Relaxed structures from a DFT study of Se on F's site in AlF3 (R-3c)

They can include metastable forms and reference structures, such as a clean host or a free molecule. Learned potentials proposed many of the starting structures, and made any amorphous part.

A periodic cell (Al16F47Se, charge -1), relaxed in r2SCAN with forces of up to 0.47 eV/Å left:
64
Lattice="-4.884 -8.4593 0 -9.768 0 0 -4.884 -2.8198 -8.323" pbc="T T T"
Al -9.768 -2.84 -8.305
F -13.597 -4.158 -7.603
F -9.351 -9.741 -7.453
F -14.238 -9.883 -7.262
F -16.076 -8.124 -7.296
F -11.185 -8.118 -7.307
F -13.639 -7.413 -7.288
F -8.751 -7.325 -7.307
F -11.697 -5.706 -7.313
F -6.867 -5.644 -7.294
F -8.701 -3.88 -7.285
F -11.175 -3.208 -7.279
F -6.242 -3.194 -7.261
Al -9.718 -8.424 -6.254
Al -12.24 -4.353 -6.303
Al -14.662 -8.469 -6.226
Al -7.288 -4.249 -6.237
F -13.179 -5.634 -5.268
F -15.676 -9.523 -5.195
F -10.807 -9.408 -5.226
F -13.232 -8.812 -5.187
F -15.119 -7.104 -5.167
F -10.237 -6.997 -5.24
F -8.349 -5.29 -5.22
F -5.927 -4.691 -5.177
F -10.792 -4.578 -5.21
Se -13.429 -2.822 -5.204
F -7.675 -2.821 -5.204
F -8.299 -8.467 -5.129
Al -12.171 -9.854 -4.17
Al -9.779 -5.633 -4.179
Al -7.354 -9.75 -4.099
Al -14.605 -5.677 -4.15
F -6.236 -2.452 -3.152
F -11.751 -8.46 -3.113
F -6.813 -8.396 -3.09
F -13.638 -6.776 -3.096
F -8.756 -6.686 -3.113
F -11.196 -5.981 -3.114
F -6.306 -5.981 -3.102
F -9.354 -4.22 -3.144
F -11.177 -2.436 -3.123
F -8.701 -1.766 -3.126
F -4.468 -4.364 -2.948
F -3.825 -1.483 -2.796
Al -12.191 -7.055 -2.075
Al -7.314 -7.035 -2.065
Al -9.768 -2.803 -2.101
Al -4.834 -2.8 -2.08
F -13.188 -8.131 -1.057
F -10.764 -3.889 -1.054
F -5.903 -3.878 -1.065
F -8.339 -3.194 -1.072
F -10.228 -1.374 -1.122
F -8.342 -8.088 -1.016
F -10.764 -7.397 -1.033
F -5.903 -7.403 -1.018
F -12.604 -5.642 -1.04
F -7.757 -5.64 -1.041
F -3.421 -3.155 -1.025
F -5.346 -1.449 -0.961
Al -12.189 -4.229 -0.008
Al -7.314 -4.245 -0.017
Al -9.718 -0.023 -0.003

A periodic cell (Al16F47Se, charge +1), relaxed in r2SCAN with forces of up to 0.22 eV/Å left:
64
Lattice="-4.884 -8.4593 0 -9.768 0 0 -4.884 -2.8198 -8.323" pbc="T T T"
Al -14.658 -11.262 -8.287
F -13.559 -4.108 -7.56
F -11.105 -8.184 -7.388
F -11.62 -5.742 -7.354
F -16.051 -8.134 -7.324
F -13.581 -7.421 -7.255
F -8.728 -7.43 -7.297
F -6.913 -5.653 -7.304
F -8.734 -3.876 -7.294
F -6.225 -3.225 -7.25
F -14.207 -9.89 -7.249
F -11.222 -3.169 -7.218
F -9.167 -10.031 -7.049
Al -12.2 -4.421 -6.364
Al -14.661 -8.492 -6.252
Al -7.331 -4.252 -6.25
Al -9.76 -8.372 -6.215
F -13.231 -5.559 -5.339
F -15.758 -9.557 -5.234
F -10.839 -9.383 -5.222
F -13.282 -8.816 -5.155
F -15.16 -7.152 -5.172
F -10.252 -6.969 -5.242
F -8.396 -5.282 -5.248
F -5.95 -4.721 -5.184
F -10.885 -4.561 -5.158
Se -3.876 -2.857 -5.16
F -7.666 -2.823 -5.2
F -8.341 -8.581 -5.087
Al -12.212 -9.85 -4.157
Al -14.65 -5.762 -4.218
Al -9.774 -5.621 -4.156
Al -7.311 -9.681 -4.029
F -4.218 -4.03 -3.421
F -8.688 -6.681 -3.154
F -11.216 -2.457 -3.16
F -6.206 -2.422 -3.158
F -11.794 -8.454 -3.096
F -6.733 -8.348 -3.055
F -13.611 -6.662 -3.115
F -11.161 -5.988 -3.085
F -9.343 -4.213 -3.149
F -8.722 -1.772 -3.106
F -6.209 -5.908 -3.024
F -3.795 -1.5 -2.818
Al -12.186 -7.042 -2.066
Al -9.768 -2.829 -2.102
Al -7.299 -7.003 -2.033
Al -4.87 -2.707 -2.009
F -5.869 -3.93 -1.168
F -13.245 -8.08 -1.05
F -10.782 -3.886 -1.072
F -10.25 -1.395 -1.13
F -8.343 -8.089 -1.031
F -10.789 -7.389 -0.996
F -12.635 -5.636 -1.048
F -7.796 -5.632 -1.048
F -8.332 -3.182 -1.047
F -3.468 -3.194 -1.046
F -5.888 -7.341 -0.913
F -5.389 -1.411 -0.932
Al -7.299 -4.273 -0.048
Al -12.185 -4.243 -0.015
Al -9.753 -0.074 -0.045

A periodic cell (Al16F47Se, charge +3), relaxed in r2SCAN with forces of up to 0.19 eV/Å left:
64
Lattice="-4.884 -8.4593 0 -9.768 0 0 -4.884 -2.8198 -8.323" pbc="T T T"
F -14.181 -9.854 -7.339
F -11.163 -8.21 -7.311
F -16.043 -8.092 -7.287
F -8.743 -7.434 -7.294
F -11.591 -5.766 -7.333
F -6.965 -5.626 -7.348
F -8.799 -3.877 -7.269
F -6.26 -3.204 -7.288
F -11.201 -3.135 -7.297
F -13.584 -7.326 -7.223
F -13.588 -3.859 -7.154
F -9.269 -10.044 -6.995
Al -11.889 -4.42 -6.38
Al -14.604 -8.472 -6.293
Al -7.378 -4.267 -6.264
Al -9.786 -8.3 -6.19
Se -4.13 -2.863 -5.398
F -15.661 -9.599 -5.273
F -5.931 -4.766 -5.264
F -13.2 -8.838 -5.228
F -8.28 -8.774 -5.155
F -10.244 -6.939 -5.206
F -8.361 -5.319 -5.205
F -13.188 -4.998 -5.21
F -7.63 -2.834 -5.203
F -10.708 -9.431 -5.124
F -15.033 -7.13 -5.146
F -10.727 -4.448 -5.125
Al -4.987 -5.742 -4.102
Al -9.726 -5.62 -4.083
Al -7.351 -1.402 -4.136
Al -16.884 -9.641 -4.046
F -3.825 -1.86 -3.376
F -4.499 -4.176 -3.266
F -11.19 -2.472 -3.174
F -11.834 -8.451 -3.098
F -8.753 -6.783 -3.132
F -13.63 -6.66 -3.121
F -11.187 -5.941 -3.105
F -6.377 -5.909 -3.051
F -9.256 -4.245 -3.073
F -6.285 -2.454 -3.118
F -8.772 -1.761 -3.121
F -6.726 -8.35 -3.019
Al -12.186 -7.031 -2.072
Al -9.727 -2.853 -2.071
Al -7.368 -6.987 -2.02
Al -4.936 -2.868 -2.029
F -8.271 -8.185 -1.061
F -10.754 -7.399 -1.057
F -5.901 -4.007 -1.087
F -10.763 -3.89 -1.067
F -3.454 -3.191 -1.126
F -10.199 -1.417 -1.067
F -5.268 -1.42 -1.066
F -13.248 -8.086 -0.976
F -5.905 -7.242 -0.951
F -12.637 -5.653 -1.027
F -7.902 -5.654 -1.009
F -8.303 -3.121 -0.983
Al -4.973 -8.456 -0.132
Al -9.721 -8.435 -0.044
Al -7.331 -4.311 -0.032
Al -12.185 -4.238 -0.032

A periodic cell (Al16F47Se, atomic moments summing to 0.7 μB), relaxed in r2SCAN with forces of up to 0.26 eV/Å left:
64
Lattice="-4.884 -8.4593 0 -9.768 0 0 -4.884 -2.8198 -8.323" pbc="T T T"
Al -9.764 -2.829 -8.303
F -13.572 -4.104 -7.578
F -14.231 -9.882 -7.261
F -9.3 -9.846 -7.316
F -11.172 -8.155 -7.344
F -16.07 -8.129 -7.296
F -13.624 -7.4 -7.27
F -8.746 -7.36 -7.299
F -11.663 -5.739 -7.336
F -6.877 -5.651 -7.29
F -8.711 -3.879 -7.286
F -11.189 -3.198 -7.263
F -6.228 -3.208 -7.259
Al -12.199 -4.403 -6.351
Al -9.75 -8.4 -6.255
Al -14.655 -8.471 -6.235
Al -7.298 -4.25 -6.241
F -13.2 -5.556 -5.269
F -15.698 -9.522 -5.2
F -10.797 -9.423 -5.227
F -13.238 -8.812 -5.183
F -15.123 -7.11 -5.162
F -10.242 -6.993 -5.244
F -8.36 -5.294 -5.231
F -5.918 -4.68 -5.178
F -10.817 -4.576 -5.201
Se -13.422 -2.813 -5.201
F -7.672 -2.822 -5.204
F -8.321 -8.543 -5.127
Al -12.18 -9.856 -4.167
Al -9.773 -5.632 -4.172
Al -7.314 -9.697 -4.051
Al -14.637 -5.702 -4.149
F -6.224 -2.441 -3.152
F -11.763 -8.454 -3.117
F -6.777 -8.362 -3.065
F -13.635 -6.738 -3.098
F -8.74 -6.699 -3.135
F -11.187 -5.978 -3.11
F -6.295 -5.946 -3.068
F -4.415 -4.258 -3.088
F -9.347 -4.221 -3.146
F -11.189 -2.445 -3.141
F -8.71 -1.769 -3.123
F -3.802 -1.536 -2.821
Al -12.186 -7.05 -2.076
Al -9.763 -2.815 -2.103
Al -7.325 -7.013 -2.046
Al -4.858 -2.794 -2.041
F -13.215 -8.113 -1.069
F -10.773 -3.885 -1.064
F -5.901 -3.923 -1.098
F -8.337 -3.18 -1.058
F -10.235 -1.379 -1.13
F -8.339 -8.102 -1.028
F -10.771 -7.402 -1.025
F -5.907 -7.358 -0.979
F -12.615 -5.643 -1.04
F -7.811 -5.64 -1.041
F -3.444 -3.171 -1.014
F -5.354 -1.446 -0.954
Al -7.324 -4.267 -0.036
Al -12.185 -4.235 -0.006
Al -9.744 -0.029 -0.042

A periodic cell (Al16F47Se, charge +2, atomic moments summing to 0.8 μB), relaxed in r2SCAN with forces of up to 0.17 eV/Å left:
64
Lattice="-4.884 -8.4593 0 -9.768 0 0 -4.884 -2.8198 -8.323" pbc="T T T"
Al -14.634 -11.249 -8.315
F -11.111 -8.19 -7.385
F -11.575 -5.755 -7.366
F -13.549 -4.014 -7.405
F -14.175 -9.876 -7.284
F -16.038 -8.133 -7.332
F -8.713 -7.452 -7.275
F -6.934 -5.651 -7.317
F -8.754 -3.875 -7.3
F -6.237 -3.23 -7.257
F -13.567 -7.387 -7.244
F -11.205 -3.157 -7.219
F -9.222 -10.061 -6.993
Al -12.086 -4.444 -6.387
Al -14.638 -8.488 -6.283
Al -7.358 -4.256 -6.26
Al -9.782 -8.345 -6.209
F -15.738 -9.588 -5.267
F -13.228 -5.396 -5.318
F -10.848 -9.354 -5.199
F -13.284 -8.818 -5.164
F -15.133 -7.158 -5.182
F -10.231 -6.955 -5.229
F -8.402 -5.279 -5.244
F -5.959 -4.752 -5.209
F -7.656 -2.821 -5.2
Se -4.149 -2.832 -5.18
F -8.341 -8.727 -5.087
F -10.865 -4.521 -5.129
Al -14.67 -5.778 -4.208
Al -12.239 -9.844 -4.146
Al -9.753 -5.619 -4.125
Al -7.196 -9.652 -4.011
F -4.316 -4.022 -3.443
F -8.673 -6.711 -3.166
F -11.2 -2.478 -3.18
F -11.817 -8.456 -3.079
F -13.601 -6.652 -3.131
F -11.15 -5.982 -3.076
F -9.301 -4.226 -3.118
F -6.232 -2.416 -3.145
F -8.745 -1.769 -3.101
F -6.686 -8.339 -3.038
F -6.225 -5.903 -3.025
F -3.783 -1.614 -2.99
Al -12.186 -7.037 -2.059
Al -9.747 -2.846 -2.083
Al -7.3 -6.991 -2.027
Al -4.894 -2.737 -2.006
F -5.878 -3.952 -1.167
F -8.321 -8.122 -1.064
F -10.785 -3.894 -1.084
F -3.473 -3.194 -1.067
F -10.227 -1.415 -1.098
F -13.245 -8.076 -1.016
F -10.783 -7.381 -0.996
F -12.648 -5.635 -1.048
F -7.83 -5.636 -1.043
F -8.32 -3.153 -1.013
F -5.356 -1.395 -0.977
F -5.891 -7.322 -0.907
Al -7.3 -4.285 -0.052
Al -9.776 -0.064 -0.06
Al -12.186 -4.245 -0.022

A periodic cell (Al16F47Se, charge +5), relaxed in r2SCAN with forces of up to 0.28 eV/Å left:
64
Lattice="-4.884 -8.4593 0 -9.768 0 0 -4.884 -2.8198 -8.323" pbc="T T T"
F -14.246 -9.825 -7.264
F -16.121 -8.084 -7.297
F -8.822 -7.475 -7.273
F -11.669 -5.913 -7.282
F -6.266 -3.183 -7.312
F -13.562 -7.303 -7.196
F -7.033 -5.632 -7.242
F -8.823 -3.771 -7.231
F -11.657 -2.53 -7.246
F -9.227 -10.14 -7.086
F -11.269 -8.217 -7.089
F -13.439 -4.206 -7.125
Al -14.794 -8.462 -6.258
Al -9.663 -8.599 -6.246
Al -7.356 -4.207 -6.227
Al -12.184 -7.027 -5.953
Se -12.519 -3.296 -6.014
F -11.145 -4.198 -5.593
F -5.837 -4.614 -5.273
F -15.741 -9.582 -5.176
F -13.054 -8.506 -5.245
F -10.502 -6.915 -5.201
F -8.535 -5.232 -5.204
F -7.667 -2.737 -5.216
F -10.686 -9.465 -5.079
F -8.261 -8.764 -5.138
F -15.127 -7.109 -5.134
F -13.071 -5.716 -5.135
Al -4.93 -5.647 -4.1
Al -7.274 -1.434 -4.062
Al -9.681 -5.681 -3.953
Al -7.225 -9.489 -3.867
F -4.328 -4.117 -3.327
F -11.3 -2.445 -3.201
F -8.84 -1.682 -3.235
F -11.828 -8.417 -3.091
F -8.7 -6.831 -3.124
F -11.206 -5.931 -3.11
F -6.393 -5.735 -3.101
F -9.41 -4.164 -3.142
F -6.287 -2.475 -3.055
F -3.827 -1.614 -3.14
F -6.58 -8.203 -2.979
F -13.73 -6.686 -2.998
Al -4.802 -2.785 -2.119
Al -9.845 -2.731 -2.13
Al -12.238 -7.031 -2.013
Al -7.253 -6.839 -2.032
F -7.925 -5.51 -1.062
F -5.803 -3.96 -1.149
F -3.426 -3.131 -1.082
F -8.353 -2.929 -1.109
F -10.285 -1.287 -1.131
F -13.259 -8.134 -0.955
F -8.11 -8.06 -1.045
F -10.724 -7.395 -1.038
F -12.621 -5.629 -1.004
F -10.762 -3.792 -1.022
F -5.247 -1.374 -0.998
F -5.861 -6.988 -0.909
Al -7.32 -4.06 -0.342
Al -5.06 -8.328 -0.169
Al -9.549 -8.383 -0.14
Al -2.465 -4.182 -0.019

A periodic cell (Al16F47Se, charge +4, atomic moments summing to 0.8 μB), relaxed in r2SCAN with forces of up to 0.44 eV/Å left:
64
Lattice="-4.884 -8.4593 0 -9.768 0 0 -4.884 -2.8198 -8.323" pbc="T T T"
F -14.234 -9.8 -7.276
F -16.145 -8.078 -7.299
F -8.826 -7.362 -7.26
F -11.693 -5.895 -7.261
F -6.981 -5.595 -7.268
F -13.697 -3.923 -7.282
F -6.34 -3.112 -7.305
F -11.37 -2.902 -7.263
F -9.272 -9.939 -7.209
F -13.571 -7.295 -7.186
F -8.834 -3.794 -7.23
F -11.291 -8.167 -7.147
Al -14.818 -8.467 -6.267
Al -9.644 -8.538 -6.25
Al -7.342 -4.182 -6.237
Se -12.318 -3.721 -6.069
Al -12.188 -7.074 -5.946
F -5.833 -4.607 -5.26
F -15.715 -9.587 -5.192
F -8.265 -8.733 -5.151
F -13.069 -8.52 -5.249
F -10.517 -6.937 -5.233
F -8.416 -5.245 -5.189
F -7.692 -2.728 -5.198
F -10.72 -9.436 -5.13
F -15.134 -7.108 -5.141
F -13.069 -5.754 -5.136
F -10.733 -4.275 -5.132
Al -4.983 -5.655 -4.078
Al -7.269 -1.42 -4.068
Al -9.734 -5.513 -4.032
Al -7.243 -9.572 -3.947
F -4.365 -4.163 -3.274
F -11.265 -2.436 -3.17
F -3.84 -1.668 -3.192
F -8.809 -1.647 -3.193
F -11.816 -8.387 -3.123
F -8.78 -6.721 -3.15
F -11.224 -5.902 -3.12
F -6.425 -5.777 -3.08
F -6.29 -2.475 -3.068
F -6.699 -8.247 -3.042
F -13.738 -6.688 -3.022
F -9.301 -4.138 -3.036
Al -4.806 -2.783 -2.124
Al -9.819 -2.697 -2.089
Al -12.239 -6.997 -2.021
Al -7.337 -6.907 -2.047
F -8.241 -8.087 -1.07
F -5.803 -3.952 -1.126
F -3.419 -3.089 -1.088
F -8.325 -2.921 -1.058
F -10.28 -1.27 -1.117
F -13.243 -8.092 -0.998
F -10.761 -7.369 -1.029
F -5.918 -7.127 -0.955
F -12.644 -5.579 -1.021
F -7.925 -5.545 -1.041
F -10.753 -3.784 -1.009
F -5.284 -1.39 -1.016
Al -7.32 -4.104 -0.33
Al -9.651 -8.402 -0.09
Al -4.985 -8.356 -0.076
Al -2.466 -4.148 -0.021

A periodic cell (Al16F47Se, charge +3), relaxed in r2SCAN with forces of up to 0.29 eV/Å left:
64
Lattice="-4.884 -8.4593 0 -9.768 0 0 -4.884 -2.8198 -8.323" pbc="T T T"
F -14.183 -9.763 -7.306
F -9.334 -9.819 -7.303
F -16.151 -8.079 -7.292
F -8.841 -7.314 -7.259
F -11.669 -5.956 -7.332
F -6.983 -5.581 -7.27
F -6.389 -3.082 -7.31
F -13.59 -7.289 -7.205
F -8.851 -3.797 -7.213
F -13.764 -3.737 -7.186
F -11.288 -2.753 -7.248
F -11.318 -8.189 -7.137
Al -14.795 -8.458 -6.281
Al -9.669 -8.499 -6.25
Al -7.346 -4.168 -6.232
Al -12.199 -7.002 -5.979
Se -12.228 -3.641 -6.008
F -13.052 -8.495 -5.258
F -10.524 -6.914 -5.254
F -15.618 -9.58 -5.184
F -8.257 -8.764 -5.214
F -15.159 -7.113 -5.158
F -8.383 -5.243 -5.166
F -5.854 -4.602 -5.246
F -7.703 -2.708 -5.196
F -10.705 -9.428 -5.113
F -13.113 -5.815 -5.086
F -10.589 -4.152 -4.961
Al -7.259 -9.731 -4.074
Al -4.975 -5.677 -4.094
Al -7.27 -1.397 -4.074
Al -9.731 -5.458 -4.016
F -4.382 -4.189 -3.263
F -8.812 -6.73 -3.17
F -3.856 -1.717 -3.223
F -8.799 -1.649 -3.183
F -11.811 -8.378 -3.121
F -6.813 -8.362 -3.109
F -11.23 -5.888 -3.115
F -6.427 -5.86 -3.107
F -11.24 -2.462 -3.129
F -6.303 -2.469 -3.072
F -13.759 -6.704 -2.987
F -9.228 -4.164 -2.937
Al -7.361 -7.003 -2.095
Al -4.815 -2.791 -2.134
Al -9.801 -2.697 -2.062
Al -12.245 -6.991 -2.018
F -5.801 -3.994 -1.173
F -8.298 -8.123 -1.078
F -10.753 -7.35 -1.056
F -7.894 -5.602 -1.061
F -3.426 -3.091 -1.09
F -10.253 -1.292 -1.075
F -13.227 -8.092 -0.991
F -5.937 -7.224 -1.02
F -12.647 -5.569 -1.012
F -10.75 -3.789 -0.984
F -8.308 -2.933 -1.04
F -5.305 -1.409 -1.01
Al -7.31 -4.152 -0.359
Al -9.705 -8.406 -0.06
Al -4.969 -8.361 -0.04
Al -2.471 -4.141 -0.011

A periodic cell (Al38F113Se, charge -1), relaxed in r2SCAN with forces of up to 0.13 eV/Å left:
152
Lattice="0 0 -12.4844 7.326 9.8692 4.1615 12.21 -1.4099 -4.1615" pbc="T T T"
F 12.587 0.127 -15.776
Al 12.253 1.445 -14.566
F 11.735 2.893 -13.561
F 6.302 0.345 -13.522
F 11.159 0.463 -13.541
F 8.728 1.055 -13.503
F 13.665 1.414 -13.431
Al 4.872 -0.018 -12.483
Al 9.794 0.007 -12.488
Al 12.212 4.233 -12.49
F 10.842 -1.032 -11.459
F 12.654 5.641 -11.454
F 8.372 -0.362 -11.437
F 5.27 1.392 -11.424
F 10.191 1.411 -11.436
F 8.336 3.146 -11.446
F 13.223 3.187 -11.425
F 5.894 3.868 -11.439
F 10.783 3.892 -11.433
F 15.664 3.945 -11.419
F 15.693 7.414 -11.447
F 18.167 8.084 -11.426
Al 4.865 2.816 -10.39
Al 9.771 2.806 -10.408
Al 14.656 2.866 -10.372
Al 12.215 7.035 -10.41
Al 17.12 7.039 -10.401
Se 1.219 -0.002 -9.367
F 6.907 0.005 -9.367
F 8.757 1.739 -9.366
F 6.316 2.478 -9.362
F 11.195 2.476 -9.356
F 9.329 4.196 -9.373
F 4.465 4.255 -9.37
F 11.201 5.931 -9.409
F 6.309 5.983 -9.366
F 16.056 5.998 -9.376
F 8.759 6.656 -9.398
F 11.805 8.447 -9.392
F 16.73 8.459 -9.363
F 11.725 -0.02 -9.27
F 3.865 1.811 -9.319
F 13.645 1.8 -9.327
F 14.214 4.26 -9.347
F 13.633 6.715 -9.349
Al 9.768 5.593 -8.351
Al 7.327 1.411 -8.321
Al 12.207 1.408 -8.311
Al 4.88 5.647 -8.322
Al 14.652 5.653 -8.309
Al 7.363 9.841 -8.331
Al 2.405 1.548 -8.239
F 8.374 8.526 -7.613
F 8.347 0.349 -7.283
F 13.235 0.35 -7.283
F 5.915 1.069 -7.269
F 7.749 2.819 -7.286
F 12.64 2.817 -7.271
F 10.782 4.516 -7.309
F 5.889 4.566 -7.289
F 15.664 4.571 -7.284
F 8.335 5.272 -7.3
F 13.214 5.309 -7.278
F 10.284 6.951 -7.332
F 15.082 7.047 -7.269
F 5.307 7.051 -7.298
F 13.252 8.8 -7.299
F 10.794 9.432 -7.335
F 3.466 0.433 -7.229
F 10.783 1.097 -7.244
F 2.959 2.917 -7.231
F 1.048 1.344 -6.949
Al 9.73 8.32 -6.323
Al 0.038 0.03 -6.23
Al 4.872 0.016 -6.24
Al 9.774 0.001 -6.234
Al 7.322 4.225 -6.238
Al 12.208 4.224 -6.244
Al 14.657 8.462 -6.237
F 8.782 7.046 -5.293
F 11.184 -0.381 -5.216
F 6.306 -0.348 -5.2
F 4.473 1.416 -5.17
F 9.345 1.403 -5.183
F 14.25 1.423 -5.21
F 6.312 3.13 -5.214
F 11.197 3.161 -5.204
F 3.88 3.937 -5.156
F 8.755 3.873 -5.201
F 13.656 3.901 -5.222
F 6.851 5.566 -5.163
F 11.793 5.617 -5.194
F 16.675 5.65 -5.214
F 13.638 7.395 -5.202
F 18.511 7.433 -5.184
F 6.276 7.996 -5.185
F 11.19 8.06 -5.244
F 16.072 8.121 -5.191
Al 4.891 2.829 -4.154
Al 9.772 2.822 -4.151
Al 14.655 2.833 -4.168
Al 7.37 7.016 -4.159
Al 12.189 7.054 -4.172
Al 17.101 7.056 -4.165
F 2.883 -0.003 -3.117
F 7.741 0.003 -3.118
F 5.898 1.751 -3.114
F 10.781 1.792 -3.113
F 3.461 2.484 -3.116
F 8.335 2.48 -3.107
F 13.215 2.542 -3.148
F 5.316 4.214 -3.097
F 10.192 4.237 -3.117
F 15.08 4.249 -3.134
F 8.326 5.923 -3.088
F 13.219 6 -3.123
F 5.898 6.666 -3.126
F 10.771 6.705 -3.117
F 15.666 6.712 -3.124
F 12.599 8.476 -3.137
F 17.495 8.461 -3.117
F 7.701 8.336 -2.95
Al 2.452 1.414 -2.084
Al 7.322 1.409 -2.074
Al 4.894 5.643 -2.082
Al 9.77 5.635 -2.068
Al 14.651 5.647 -2.088
F 1.436 0.346 -1.077
F 3.876 1.069 -1.038
F 6.901 2.818 -1.036
F 3.88 4.582 -1.04
F 8.77 4.557 -1.016
F 13.644 4.58 -1.048
F 6.315 5.292 -1.027
F 11.202 5.333 -1.021
F 16.08 5.307 -1.044
F 9.35 7.045 -1.031
F 14.238 7.052 -1.039
F 11.201 8.798 -1.038
F 16.069 8.808 -1.045
F 8.761 9.527 -0.996
Al 7.324 4.221 0.006
Al 9.776 8.454 0.006
Al 14.656 8.463 0
F 3.448 3.177 1.039
F 7.736 5.626 1.042
F 5.896 7.366 1.007
F 10.793 7.381 1.032
F 8.352 8.101 1.046
F 13.238 8.105 1.042
Al 7.318 7.049 2.075
F 6.843 8.481 3.03

A periodic cell (Al38F113Se, charge +1), relaxed in r2SCAN with forces of up to 0.11 eV/Å left:
152
Lattice="0 0 -12.4844 7.326 9.8692 4.1615 12.21 -1.4099 -4.1615" pbc="T T T"
F 12.8 -0.155 -15.373
Al 12.216 1.507 -14.527
F 6.286 0.339 -13.523
F 11.159 0.475 -13.53
F 8.723 1.048 -13.499
F 11.756 2.913 -13.548
F 13.635 1.282 -13.405
Al 4.87 -0.013 -12.469
Al 9.767 0.015 -12.479
Al 12.23 4.265 -12.456
F 10.887 -1.02 -11.47
F 8.353 3.127 -11.467
F 3.423 -0.382 -11.404
F 8.371 -0.369 -11.427
F 5.265 1.385 -11.411
F 10.211 1.397 -11.424
F 13.25 3.178 -11.434
F 5.905 3.866 -11.427
F 10.803 3.881 -11.419
F 15.676 3.956 -11.401
F 12.681 5.657 -11.429
F 15.693 7.416 -11.447
F 18.201 8.063 -11.405
Al 4.869 2.816 -10.394
Al 9.771 2.798 -10.407
Al 17.093 7.022 -10.411
Al 12.22 7.051 -10.388
Al 12.218 -1.284 -10.311
Al 14.665 2.906 -10.339
F 6.899 -0.011 -9.359
F 8.748 1.722 -9.382
F 3.779 1.762 -9.368
F 9.303 4.185 -9.381
F 11.2 5.919 -9.418
F 6.305 5.966 -9.385
F 16.058 6.001 -9.367
F 8.754 6.665 -9.366
F 16.771 8.45 -9.354
Se 1.019 -0.032 -9.314
F 13.639 1.804 -9.335
F 6.28 2.448 -9.343
F 11.187 2.487 -9.329
F 4.438 4.219 -9.348
F 14.195 4.281 -9.324
F 13.632 6.745 -9.318
F 11.759 8.442 -9.335
F 11.716 0.025 -9.247
Al 9.777 5.558 -8.371
Al 7.331 1.386 -8.324
Al 12.215 1.46 -8.274
Al 4.882 5.635 -8.327
Al 14.65 5.671 -8.291
Al 2.452 1.611 -8.173
F 8.409 8.584 -7.544
F 8.359 0.325 -7.286
F 3.422 0.387 -7.284
F 13.242 0.36 -7.287
F 5.896 1.063 -7.278
F 7.771 2.792 -7.3
F 10.793 4.511 -7.31
F 5.906 4.553 -7.307
F 15.711 4.603 -7.294
F 8.357 5.268 -7.281
F 10.321 6.931 -7.35
F 5.325 7.046 -7.3
F 15.092 7.06 -7.256
F 13.224 8.799 -7.276
F 10.807 1.099 -7.204
F 12.672 2.842 -7.246
F 2.998 2.942 -7.2
F 13.23 5.327 -7.241
F 1.073 1.322 -6.98
Al 9.776 8.254 -6.365
Al 7.33 4.174 -6.268
Al 4.875 0.018 -6.233
Al 9.781 -0.001 -6.223
Al 12.211 4.245 -6.224
Al 14.653 8.458 -6.226
F 8.751 7.124 -5.331
F 18.544 7.391 -5.282
F 6.302 -0.338 -5.196
F 4.436 1.432 -5.204
F 9.341 1.401 -5.182
F 14.242 1.427 -5.205
F 6.309 3.106 -5.236
F 11.198 3.175 -5.192
F 8.747 3.871 -5.19
F 13.639 3.911 -5.174
F 6.842 5.52 -5.179
F 11.763 5.651 -5.197
F 16.688 5.657 -5.213
F 13.61 7.407 -5.202
F 6.284 7.97 -5.193
F 11.106 8.098 -5.176
F 16.092 8.127 -5.184
F 11.208 -0.331 -5.117
F 3.88 3.96 -5.134
Al 4.896 2.837 -4.158
Al 9.775 2.812 -4.155
Al 14.674 2.836 -4.173
Al 7.332 6.911 -4.222
Al 17.114 7.057 -4.165
Al 12.197 7.052 -4.148
F 7.99 8.664 -3.421
F 10.847 1.72 -3.168
F 2.854 0.006 -3.118
F 7.746 0.001 -3.115
F 5.902 1.755 -3.129
F 13.244 2.441 -3.136
F 3.482 2.491 -3.101
F 8.369 2.461 -3.091
F 10.193 4.222 -3.103
F 15.074 4.232 -3.114
F 5.354 4.252 -3.122
F 8.362 6.022 -3.1
F 13.231 5.999 -3.12
F 10.782 6.699 -3.099
F 15.691 6.713 -3.114
F 5.989 6.755 -3.06
F 12.586 8.483 -3.133
F 17.563 8.464 -3.116
Al 2.457 1.429 -2.083
Al 7.313 1.403 -2.076
Al 4.913 5.652 -2.074
Al 14.662 5.651 -2.078
Al 9.791 5.63 -2.048
F 3.885 4.586 -1.052
F 1.414 0.383 -1.041
F 3.849 1.052 -1.011
F 6.891 2.815 -1.044
F 8.759 4.56 -1.044
F 13.648 4.583 -1.039
F 6.325 5.295 -1.021
F 11.208 5.34 -0.996
F 16.089 5.299 -1.041
F 9.343 7.051 -1.033
F 14.239 7.059 -1.037
F 11.181 8.819 -1.048
F 16.092 8.799 -1.037
F 8.739 9.494 -1.036
Al 7.33 4.206 0.003
Al 9.782 8.447 0.017
Al 14.65 8.468 0.001
F 3.46 3.168 1.03
F 7.767 5.61 1.038
F 5.931 7.377 0.983
F 10.803 7.393 1.041
F 8.358 8.102 1.056
F 13.234 8.127 1.063
Al 7.332 7.013 2.06
F 6.855 8.452 3.04
Al 7.34 9.789 4.108
